Computed values

orthorhombic Au3CuSn2 (Immm) was studied in rSCAN, where its density of states within about 0.2 eV of the Fermi level equals 0.314 states/eV per atom.
Within DFT-PBE, tetragonal AlIn2N4Sc (P4mm) is found to have a lattice constant a of 3.217 Å, a lattice constant c of 9.053 Å, a density of 6.339 g/cm³ and a mean distance to the nearest neighbour of 2.130 Å.
orthorhombic BaInScSi2 (Cmmm) (+2.4% biaxial strain in the (001) plane) was studied in DFT-PBE, where its density of states within about 0.2 eV of the Fermi level equals 0.479 states/eV per atom and its mean in-plane stress, positive in tension equals 0.832 GPa.
Within DFT-PBEsol, tetragonal ordered In0.5Al0.5P (P-4m2) (-1.5% biaxial strain in the (001) plane) is found to have a volume of 22.4 Å³/atom.
Within DFT-PBE, monoclinic ordered W0.5Mo0.5O3 (P21) (-1.5% uniaxial strain along [010]) is found to have a volume of 14.4 Å³/atom.
Ga4N (P-43m) was studied in rSCAN, where its density of states within about 0.2 eV of the Fermi level equals 0.473 states/eV per atom.
MnFeCo3Ni3 (P4mm) was studied in WC, where its density of states within about 0.2 eV of the Fermi level equals 1.006 states/eV per atom, its spin polarisation near the Fermi level equals -40.21 % and its largest spin moment on one atom equals 3.035 μB.
hexagonal AlN3W2 (P-6m2) was studied in DFT-PBEsol, where its volume equals 9.8 Å³/atom.
Within PBEsol+D3(BJ), triclinic ordered Ge0.5Si0.5O2 (P1) (P1 order with 50% unlike pairs) (remark: doubtful: it includes the strain energy of another functional's geometry) is found to have an energy relative to the C2 order with 75% unlike pairs of -4.908 meV/atom.
Within PET-OMAD-S (machine-learned potential), orthorhombic bismuth orthoniobate (BiNbO4) (Cmmm) is found to have a lowest optical phonon at the zone centre (negative if imaginary) of -145.9 cm⁻¹.
Within DFT-r2SCAN, monoclinic ordered Sn0.3125Ge0.0625Si0.625 (P2) is found to have a lattice constant a of 5.780 Å, a lattice constant b of 11.62 Å, a lattice constant c of 5.815 Å, a density of 4.028 g/cm³, a mean distance to the nearest neighbour of 2.461 Å and a β of the conventional cell of 90.15 °.
trigonal AgPd (P3m1) (+2.4% biaxial strain in the (11-20) plane) was studied in DFT-PBE, where its lattice constant a equals 2.884 Å, its lattice constant c equals 9.600 Å, its density equals 10.52 g/cm³, its mean distance to the nearest neighbour equals 2.792 Å, its shortest distance from Pd to its first shell of neighbours equals 2.792 Å and its longest distance from Pd to its first shell of neighbours equals 2.897 Å.
Within DFT-r2SCAN, trigonal AlBP2 (P3m1) (+1% biaxial strain in the (0001) plane) is found to have a calculated smallest direct gap of 1.127 eV.
Within DFT-PBE, trigonal BiCu3Mn3Sb2 (P3m1) is found to have a calculated band gap of 0.00 eV.
Within PET-MAD-S 1.6 (machine-learned potential), Si5GeP8 (Cc) is found to have a lowest optical phonon at the zone centre (negative if imaginary) of 63.90 cm⁻¹.
Within AM05, Ba3PBi (P-6m2) is found to have a volume of 47.9 Å³/atom.
hexagonal titanium(IV) oxide (TiO2) (P6222) was studied in DFT-r2SCAN, where its calculated band gap equals 3.85 eV. In the lab, TiO2 (anatase, I41/amd) shows a band gap of 3.3 eV (approximate value).
rhombohedral Al3Pd4Sn (R3) was studied in DFT-r2SCAN, where its density of states within about 0.2 eV of the Fermi level equals 0.193 states/eV per atom.
Within DFT-PBE, CsTlBr3 (Pm-3m) (+3% uniaxial strain along [110]) is found to have a density of states within about 0.2 eV of the Fermi level of 0.245 states/eV per atom, an energy relative to the unstrained cell of 1.671 meV/atom and a uniaxial stress, positive in tension of 0.464 GPa.
trigonal titanium disulphide (TiS2) (P-3m1) was studied in PBE+D3(BJ), where its volume equals 18.0 Å³/atom. Experimentally, it has a volume of 18.96 Å³/atom (diffraction).
ZrS2 (Fd-3m) was studied in HSE06@PBE, where its calculated band gap equals 1.32 eV. When ZrS2 (P-3m1) is measured, the band gap is 1.68 eV (n-type).
tetragonal MoNbO5 (I4mm) was studied in CHGNet 0.3.0 (machine-learned potential) (remark: without LO-TO splitting), where its top optical phonon equals 887 cm-1.
Within r2SCAN+D3(BJ), BN (F-43m) is found to have a volume of 5.9 Å³/atom. Measurements on it find a volume of 5.91 Å³/atom (diffraction).
tetragonal Mg4Sb2Se (P4/mmm) was studied in DFT (LDA) (remark: doubtful: the cell is unstable against strain in DFT), where its elastic constant C11 equals 100.8 GPa, its elastic constant C12 equals 15.75 GPa, its elastic constant C13 equals 18.06 GPa, its elastic constant C33 equals 112.3 GPa and its elastic constant C44 equals 19.54 GPa.
SnGeO2 (P4/nmm) was studied in DFT (LDA), where its mean electron mass equals 0.29 m_e.
Within mBJ, Pb3S2Se (P-3m1) (+1.6% biaxial strain in the (0001) plane, other dimensions held) is found to have a calculated smallest direct gap of 0.968 eV.
Within PBE+SOC, TaN (P63/mmc) is found to have a density of states within about 0.2 eV of the Fermi level of 0.223 states/eV per atom.
monoclinic Cs2CuInO2 (C2/m) was studied in DFT-PBE, where its volume equals 33.0 Å³/atom.
Within DFT-PBEsol, tetragonal Cd2Te3Zn (I-4m2) (-3% uniaxial strain along [001]) is found to have a lattice constant a of 4.535 Å, a lattice constant c of 18.57 Å, a density of 5.851 g/cm³, a mean distance to the nearest neighbour of 2.723 Å, a shortest distance from Cd to its first shell of neighbours of 2.790 Å and a longest distance from Cd to its first shell of neighbours of 2.794 Å.
A two-dimensional (2D) nanosheet of germanium(II) telluride (GeTe) was studied in DFT-PBE (remark: doubtful), where its mean electron mass equals 0.13 m_e.
Within DFT-PBEsol, rhombohedral ordered AlP0.25As0.75 (R3m) is found to have a volume of 22.3 Å³/atom.
Within DFT-HSE06, rhombohedral InO3Sc (R3c) is found to have a calculated band gap of 4.42 eV.